Within PET-MAD-S 1.6 (machine-learned potential), HfTiNbPb (space group P4mm) is found to have a lowest Γ-point phonon frequency excluding acoustic modes (imaginary reported as negative) of 96.90 cm⁻¹.
Within rev-vdW-DF2, Cu<sub>3</sub>TaS<sub>3</sub>Te (space group R3m) (+2% strain applied along the [1-100] axis) is found to have a reciprocal of the direction-averaged inverse hole effective mass of 0.654 m₀.
Within HSE06, Y<sub>3</sub>GaO<sub>6</sub> (space group Cmc2<sub>1</sub>) (+0.8% strain applied along the [100] axis) is found to have an a-axis length of 8.901 Å, a lattice parameter b of 11.06 Å, a cell parameter along the c axis of 5.383 Å, a D<sub>calc</sub> of 5.419 g/cm³, an average nearest-neighbor distance of 2.029 Å and a shortest Y–neighbor distance in the first coordination shell of 2.191 Å. When Y3GaO6 (Cmc21) is measured, a = 8.843, b = 11.098, c = 5.398 Å (powder, 295 K, X-ray diffraction, on the paper's own axes).
Pt<sub>5</sub>AuP (space group P4/mmm) was studied in LDA, where its volume per atom equals 15 Å³ per atom.
Within HSE12, C<sub>26</sub>H<sub>12</sub>Se<sub>8</sub> (space group P-1) (fixed C<sub>26</sub>H<sub>12</sub>S<sub>8</sub> cell) is found to have a m<sub>e</sub>* of 2.36 m₀.
Within SCAN0, Li2BaAsP (space group I4mm) is found to have a volume per atom of 21 Å³ per atom.
Ag<sub>4</sub>CuNiSn<sub>2</sub> (space group Pm) was studied in LDA (remark: doubtful: it includes the strain energy of another functional's geometry), where its E<sub>f</sub> equals 0.0 eV per atom.
Ti<sub>3</sub>TaC<sub>3</sub> (space group Cmcm) was studied in HISS, where its DOS within ~0.4 eV of E<sub>F</sub> equals 0.263 states/eV per atom.
ordered ZrPtSi<sub>0.25</sub>Ge<sub>0.75</sub> (space group Pm) was studied in vdW-DF2, where its DOS within ~0.4 eV of E<sub>F</sub> equals 0.300 states/eV per atom.
Within PBEsol+DMFT, Co<sub>4</sub>Sn (space group R-3m) is found to have a maximum dynamically screened moment of a d shell in the paramagnetic state of 1.216 μ_B, a largest equal-time local magnetic moment of any d shell of 1.756 μ_B and a mass enhancement m*/m of 2.721.
PbCuPt2O6 (space group Cmmm) (on the lattice of PbPdPt2O6) was studied in r²SCAN, where its calculated energy band gap equals 0.0 eV.
SnTe (space group P2<sub>1</sub>/m) was studied in HSE06, where its calculated smallest direct gap equals 0.902 eV. In experiments on SnTe (NaCl type, Fm-3m), the band gap is 0.18 eV (at L).